DFT results

Fe6Ga6Y in Immm, neutral Fe vacancy defect (site 1 of 2), relative to the pure elements, supercell of 26 atoms; r²SCAN (remark: doubtful); formation energy: 1.83 eV
Cl6IrLi2 in R-3; rMS-RPBEl; magnetic moment: 0.11 μB/atom
(100) Al2Ga3InN6 surface in C2, thickness t = 4.8 Å; HSE; calculated smallest direct gap: 2.405 eV
Pd7Ta in C2/m; r²SCAN; lattice constant a: 5.588 Å; lattice constant b: 5.588 Å; lattice constant c: 8.224 Å
NiTaTi2 in P4/mmm; WC; density of states within about 0.2 eV of the Fermi level: 0.916 states/eV per atom; mean Fermi velocity: 2.482 10⁵ m/s
W4Cr5 in I4/mmm, (100) surface, 8.9 Å film; r2SCAN+rVV10; density of states within about 0.2 eV of the Fermi level: 0.839 states/eV per atom
(11-20) Al2Ga3P4Sb surface in R3m, thickness t = 3.9 Å; r²SCAN; electron affinity: 3.62 eV
NbSe8TiW2 in P-6m2; HSE (remark: doubtful: it includes the strain energy of another functional's geometry); formation energy: -0.83 eV/atom
(100) Ga2Ni5Sb surface in I4/mmm, thickness t = 3.7 Å; r²SCAN; surface energy: 1.44 J/m2
GaIr2Mn3Pt10 in Pmm2, dopants on nearby sites; r²SCAN; density of states within about 0.4 eV of the Fermi level: 0.664 states/eV per atom; spin polarisation near the Fermi level: 19.24 %; net spin moment of the cell: 12.81 μB; largest spin moment on one atom: 4.124 μB; interaction energy of the pair (negative for attraction): -0.078 eV
O2Se in P4_12_12; HSEsol; calculated band gap: 3.60 eV
Al2CeIn6Pd2 in C2/m; HSE12s; density of states within about 0.4 eV of the Fermi level: 0.233 states/eV per atom; spin polarisation near the Fermi level: 0.18 %; largest spin moment on one atom: 1.020 μB
BaO4PbV in Cmcm; optPBE-vdW (remark: doubtful: it includes the strain energy of another functional's geometry); formation energy: -2.38 eV/atom
Ge11SiSn4 in P3m1, neutral Ge vacancy defect (site 9 of 11), 48-atom supercell; HSE03 (remark: doubtful: a label or description may not fit the structure that was computed); density of states within about 0.4 eV of the Fermi level: 0.140 states/eV per atom
(10-10) AlAs2In2P surface in P-3m1, thickness t = 13.4 Å; HSE; density of states within about 0.2 eV of the Fermi level: 0.186 states/eV per atom
tetradymite-type Sb2SeTe2 in R-3m; HSE; calculated widest gap near the Fermi level: 0.469 eV; calculated gap between filled and empty levels: 0.469 eV [experiment: band gap = 0.34 eV (296 K, optical transmission)]
(110) CoGaIrSc surface in F-43m, thickness t = 8.6 Å; GGA-PBEsol; work function: 4.25 eV
Co4P2Zr in P4_2/mnm; r²SCAN (remark: doubtful; without LO-TO splitting); highest zone-center phonon: 397 cm-1
Ga4B3As7 in Cm, neutral Ga vacancy (site 3 of 4), 42-atom cell; r²SCAN (remark: doubtful); net spin moment of the cell: 0.442 μB; largest spin moment on one atom: 0.103 μB
AgCs2NbSe4 in Fddd, Ti replacing Nb, on 1 of 4 sublattice sites; PET-OMat-S (machine-learned potential); substitution energy: -0.14 eV
Ag2CdGeSTe3 in Ama2; PET-OMat-S (machine-learned potential); volume: 30.6 Å³/atom
CoPt6Sn in P4/mmm; PBEsol+DMFT; largest lasting moment of a d shell in the paramagnet: 1.826 μB; largest instantaneous moment of a d shell: 1.985 μB
In2Te5 in C2/m, sheet, 1 layer; r2SCAN+D3(BJ); formation energy: -0.21 eV/atom
Ru3Ti5, thin film exposing the (110) face, thickness t ≈ 9 Å; HISS; calculated band gap: 0.00 eV
Mg2O4Si in Cmc2_1, Bi replacing Mg (4-fold site), on 1 of 20 sublattice sites; PBEsol+U; net spin moment of the cell: 0.999 μB; largest spin moment on one atom: 0.162 μB
(0001) Pd2Se3 surface in R-3c, thickness t = 5.5 Å; HSE (remark: doubtful: it includes the strain energy of another functional's geometry); surface energy: 0.58 J/m2
VW2 in I4/mmm; r2SCAN+rVV10+SOC; volume: 14.8 Å³/atom
(11-20) AsGaIn4Sb4 surface in R3m, thickness t = 4.5 Å; HSEsol; calculated band gap: 1.66 eV
MnFeCu2Te4 in P-42m; r²SCAN (remark: not the ground state; doubtful); formation energy: -0.18 eV/atom
Ge5MoN8 in Pmna, distant dopant pair; MS0; net spin moment of the cell: 3.926 μB; largest spin moment on one atom: 1.608 μB
AlSb4SnZr10 in I422, Cd replacing Sb, 12.5% Cd doping; HSE; density of states within about 0.4 eV of the Fermi level: 0.528 states/eV per atom
Ba4Ca5Sr4 in P-1, neutral Ca antisite on the Ba site, relative to the pure elements, supercell of 26 atoms; r2SCAN+SOC (remark: doubtful: it includes the strain energy of another functional's geometry); formation energy: -0.01 eV